crystal & space group & system & lab value & theory & remark & atomic volume [Å³/atom] \\
\hline
rock-salt ZnTe & - & - & ZnTe (F-43m): volume 28.22 Å³/atom (diffraction) & GGA-PBE & doubtful & 23.9 \\
Cu2ZnSnS4 & I-4 & - & volume 20.02 Å³/atom (293 K, diffraction) & GGA-PBE & - & 20.5 \\
Al4FeHgSe8 & F-43m, No. 216 & +0.75% biaxial strain in the (001) plane & - & PET-OMat-S+D3(BJ) (machine-learned potential) & - & 21.9 \\
MnCo$_3$ & Pm-3m, cubic & - & - & DFT-LDA & doubtful & 9.6 \\
Cd$_2$BeSeTe$_2$ & P3m1, trigonal & - & - & PET-OMat-S+D3(BJ) (machine-learned potential) & - & 28.1 \\
W$_2$MoS$_6$ & Cm, monoclinic & - & - & GFN1-xTB (tight binding) & - & 17.1 \\
Ga$_4$Al$_2$N$_3$As$_3$ & P3m1, trigonal & ε$_{biax}$ = -1% in the (0001) plane & - & r²SCAN & - & 16.1 \\
CaH$_2$GeO$_4$ & I-42d, tetragonal & - & - & SevenNet-l3i5 (machine-learned potential) & - & 10.5 \\